DFT results

Al2TeSe [P-6m2]; PET-OMat-S+D3(BJ) (machine-learned potential); atomic volume: 27.5 Å^3/atom
β-zirconium nitride bromide; PET-OMat-S+D3(BJ) (machine-learned potential); atomic volume: 18.6 Å^3/atom; vs measured: ZrNBr (Pmmn): volume = 21.37 Å³/atom (diffraction)
layered LiCoO2 [R-3m]; DFT (PBE); atomic volume: 8.2 Å^3/atom; vs measured: volume = 8.04 Å³/atom (298 K, diffraction)
rock-salt vanadium carbide [#225]; DFT (PBE); atomic volume: 9.0 Å^3/atom; vs measured: volume = 9.14 Å³/atom (diffraction)
B1 lead selenide; rVV10+SOC; atomic volume: 30.2 Å^3/atom; vs measured: volume = 28.67 Å³/atom (298 K, diffraction)
wurtzite boron phosphide; DFT-LDA; atomic volume: 11.3 Å^3/atom; vs measured: BP (F-43m): volume = 11.68 Å³/atom (diffraction)
CrBr2 (chromium(II) bromide) [#12]; r2SCAN+rVV10 (remark: not the ground state); atomic volume: 26.7 Å^3/atom
Nb4CoSi [#124]; DFT (PBE); atomic volume: 16.0 Å^3/atom